{"compound": "Ge5C3", "space_group": "P-43m", "method": "GFN1-xTB (tight binding)", "shear modulus (VRH average) [GPa]": 68.97, "E_VRH [GPa]": 173.8, "elastic tensor component C11 [GPa]": 193.9, "elastic tensor component C12 [GPa]": 83.94, "elastic tensor component C44 [GPa]": 80.26, "maximum zone-centre phonon frequency ω_max of the modelled cell [cm-1]": 513.3}
{"compound": "ordered Sn0.5Si4.5C", "space_group": "Cm", "method": "PET-OMAD-S (machine-learned potential)", "shear modulus (VRH average) [GPa]": 24.32, "E_VRH [GPa]": 67.36, "maximum zone-centre phonon frequency ω_max of the modelled cell [cm-1]": 937.0, "VRH Poisson's ratio": 0.385, "polycrystalline P-wave velocity [km/s]": 6.291, "transverse sound velocity vt of the polycrystalline aggregate [km/s]": 2.721}
{"compound": "VNbTiWO8", "space_group": "Pm", "method": "PET-OMat-S (machine-learned potential)", "shear modulus (VRH average) [GPa]": 69.28, "E_VRH [GPa]": 185.0, "maximum zone-centre phonon frequency ω_max of the modelled cell [cm-1]": 728.5}
{"compound": "Sc3InN4", "space_group": "Cmmm", "method": "DFT (PBE)", "shear modulus (VRH average) [GPa]": 127.0, "E_VRH [GPa]": 311.0}
{"compound": "Zr4CN3", "space_group": "Pm-3m", "method": "DFT (PBEsol)", "shear modulus (VRH average) [GPa]": 166.6, "E_VRH [GPa]": 412.5, "energy of mixing ΔE_mix (reference states: ZrN and ZrC, both in space group Fm-3m) [meV/atom]": -26.95, "VRH Poisson's ratio": 0.238, "polycrystalline P-wave velocity [km/s]": 8.187, "transverse sound velocity vt of the polycrystalline aggregate [km/s]": 4.799}
{"compound": "Ni2Pd3PtSi3", "space_group": "Amm2", "method": "PET-OMat-S (machine-learned potential)", "shear modulus (VRH average) [GPa]": 56.87, "E_VRH [GPa]": 154.3, "VRH Poisson's ratio": 0.357, "polycrystalline P-wave velocity [km/s]": 5.099, "transverse sound velocity vt of the polycrystalline aggregate [km/s]": 2.406, "elastic Debye temperature θD [K]": 339.0}
{"compound": "Cr2Nb2CN", "space_group": "P4mm", "method": "SevenNet-0 (machine-learned potential)", "shear modulus (VRH average) [GPa]": 72.37, "E_VRH [GPa]": 198.5, "elastic tensor component C11 [GPa]": 341.9, "elastic tensor component C12 [GPa]": 273.1, "elastic tensor component C13 [GPa]": 191.1, "elastic tensor component C33 [GPa]": 337.1}
{"compound": "MnPbCl2I2", "space_group": "P2/m", "method": "MACE-MPA-0+D3(BJ) (machine-learned potential)", "shear modulus (VRH average) [GPa]": 9.90, "E_VRH [GPa]": 25.05, "VRH Poisson's ratio": 0.265}
{"compound": "ScInAl2N4", "space_group": "P2/m", "method": "DFT (PBEsol)", "shear modulus (VRH average) [GPa]": 146.5, "E_VRH [GPa]": 360.7}
{"compound": "ordered Mg0.75Cd0.25O", "space_group": "Pm-3m", "method": "DFT (PBEsol)", "shear modulus (VRH average) [GPa]": 90.04, "E_VRH [GPa]": 226.2, "energy of mixing ΔE_mix (reference states: MgO and CdO, both in space group Fm-3m) [meV/atom]": 125.9, "VRH Poisson's ratio": 0.256, "polycrystalline P-wave velocity [km/s]": 7.506, "transverse sound velocity vt of the polycrystalline aggregate [km/s]": 4.298}
{"compound": "Al2B2SbP3", "space_group": "Fmm2", "method": "MACE-MPA-0 (machine-learned potential)", "shear modulus (VRH average) [GPa]": 36.13, "E_VRH [GPa]": 95.23, "maximum zone-centre phonon frequency ω_max of the modelled cell [cm-1]": 446.6, "energy of mixing ΔE_mix (reference states: AlBSb2 and AlBP2, both in space group P-4m2) [meV/atom]": 11.31, "VRH Poisson's ratio": 0.318, "calculated Vickers hardness (empirical relation) [GPa]": 5.456}
{"compound": "PbGeCSi", "space_group": "R3m", "method": "PET-OMat-S (machine-learned potential)", "shear modulus (VRH average) [GPa]": 37.68, "E_VRH [GPa]": 95.99, "elastic tensor component C11 [GPa]": 140.7, "elastic tensor component C12 [GPa]": 46.75, "elastic tensor component C13 [GPa]": 28.43, "elastic tensor component C33 [GPa]": 148.3}
{"compound": "zinc-blende GaAs", "space_group": "F-43m", "method": "PBE+D3", "shear modulus (VRH average) [GPa]": 41.70, "E_VRH [GPa]": 103.7, "elastic tensor component C11 [GPa]": 106.2, "elastic tensor component C12 [GPa]": 48.09, "elastic tensor component C44 [GPa]": 53.15, "VRH Poisson's ratio": 0.244, "expt.": "shear modulus 46.6 GPa, Young's modulus 124 GPa, C11 118 GPa (cubic, single crystal, 298 K), C12 56.6 GPa (298 K), C44 59.4 GPa (zinc blende), Poisson's ratio 0.29 (sphalerite)"}
{"compound": "rock-salt NbC", "space_group": "Fm-3m", "method": "PET-OMAD-S (machine-learned potential)", "shear modulus (VRH average) [GPa]": 133.9, "E_VRH [GPa]": 343.7, "elastic tensor component C11 [GPa]": 535.1, "elastic tensor component C12 [GPa]": 129.5, "elastic tensor component C44 [GPa]": 100.8, "expt.": "shear modulus 167 GPa (average shear modulus), Young's modulus 580 GPa, C11 620 GPa (rock salt, single crystal), C12 200 GPa (rock salt, single crystal), C44 150 GPa (rock salt, single crystal)"}
{"compound": "GeBiTe2", "space_group": "P2/m", "method": "PET-MAD-S 1.6 (machine-learned potential)", "shear modulus (VRH average) [GPa]": 17.12, "E_VRH [GPa]": 46.00, "VRH Poisson's ratio": 0.343, "polycrystalline P-wave velocity [km/s]": 3.145, "transverse sound velocity vt of the polycrystalline aggregate [km/s]": 1.537, "elastic Debye temperature θD [K]": 164.1}
{"compound": "Sc3Y2N5", "space_group": "I4/mmm", "method": "MACE-MPA-0 (machine-learned potential)", "shear modulus (VRH average) [GPa]": 142.4, "E_VRH [GPa]": 338.5, "elastic tensor component C11 [GPa]": 380.2, "elastic tensor component C12 [GPa]": 75.84, "elastic tensor component C13 [GPa]": 92.71, "elastic tensor component C33 [GPa]": 349.4}
{"compound": "Si4Ge3C", "space_group": "P-43m", "method": "PET-OMat-S (machine-learned potential)", "shear modulus (VRH average) [GPa]": 50.50, "E_VRH [GPa]": 127.9, "energy of mixing ΔE_mix (reference states: SiGe and SiC, both in space group F-43m) [meV/atom]": 251.9, "VRH Poisson's ratio": 0.266, "calculated Vickers hardness (empirical relation) [GPa]": 7.626, "polycrystalline P-wave velocity [km/s]": 6.412}
{"compound": "Ti2ZrSi3O12", "space_group": "P1", "method": "MACE-MPA-0 (machine-learned potential)", "shear modulus (VRH average) [GPa]": 11.24, "E_VRH [GPa]": 27.52, "maximum zone-centre phonon frequency ω_max of the modelled cell [cm-1]": 1059, "energy of mixing ΔE_mix (reference states: TiSiO4 and ZrSiO4, both in space group P2) [meV/atom]": 5.811, "VRH Poisson's ratio": 0.224, "polycrystalline P-wave velocity [km/s]": 3.520}
{"compound": "rock-salt SnTe", "space_group": "Fm-3m", "method": "PET-MAD-S 1.6 (machine-learned potential)", "shear modulus (VRH average) [GPa]": 20.17, "E_VRH [GPa]": 51.35, "elastic tensor component C11 [GPa]": 100.4, "elastic tensor component C12 [GPa]": 6.26, "elastic tensor component C44 [GPa]": 10.50, "VRH Poisson's ratio": 0.273, "expt.": "shear modulus 20.8 GPa (isotropic average of measured elastic constants), Young's modulus 51.2 GPa (ultrasonic pulse echo), C11 109.3 GPa (298 K), C12 7.5 GPa (298 K), C44 11.33 GPa (rock salt, 300 K), Poisson's ratio 0.267 (isotropic average of measured elastic constants)"}
{"compound": "ordered ZnS0.8Se0.2", "space_group": "R3m", "method": "PET-OMat-S (machine-learned potential)", "shear modulus (VRH average) [GPa]": 32.74, "E_VRH [GPa]": 84.32, "elastic tensor component C11 [GPa]": 112.2, "elastic tensor component C12 [GPa]": 47.91, "elastic tensor component C13 [GPa]": 36.76, "elastic tensor component C33 [GPa]": 129.1}
{"compound": "Mg2Zn3O5", "space_group": "Imm2", "method": "DFT (PBE)", "shear modulus (VRH average) [GPa]": 42.94, "E_VRH [GPa]": 115.4, "VRH Poisson's ratio": 0.343}
{"compound": "Ni9Fe2Mn", "space_group": "P-3m1", "method": "MACE-MPA-0 (machine-learned potential)", "shear modulus (VRH average) [GPa]": 100.9, "E_VRH [GPa]": 260.2, "elastic tensor component C11 [GPa]": 361.3, "elastic tensor component C12 [GPa]": 139.4, "elastic tensor component C13 [GPa]": 116.7, "elastic tensor component C33 [GPa]": 380.9}
{"compound": "Sc2AsPO8", "space_group": "I-4m2", "method": "SevenNet-0+D3(BJ) (machine-learned potential)", "shear modulus (VRH average) [GPa]": 67.29, "E_VRH [GPa]": 176.4, "maximum zone-centre phonon frequency ω_max of the modelled cell [cm-1]": 1009, "energy of mixing ΔE_mix (reference states: ScPO4 and ScAsO4, both in space group I41/amd) [meV/atom]": 5.448, "VRH Poisson's ratio": 0.311, "polycrystalline P-wave velocity [km/s]": 7.813}
{"compound": "fcc Y", "space_group": "Fm-3m", "method": "PET-MAD-S 1.6 (machine-learned potential)", "shear modulus (VRH average) [GPa]": 17.52, "E_VRH [GPa]": 45.10, "elastic tensor component C11 [GPa]": 50.49, "elastic tensor component C12 [GPa]": 27.79, "elastic tensor component C44 [GPa]": 23.43, "VRH Poisson's ratio": 0.287, "expt.": "Y (P63/mmc): shear modulus 25.6 GPa (CRC handbook value); Y (hcp, P63/mmc): Young's modulus 64.8 GPa, Poisson's ratio 0.246"}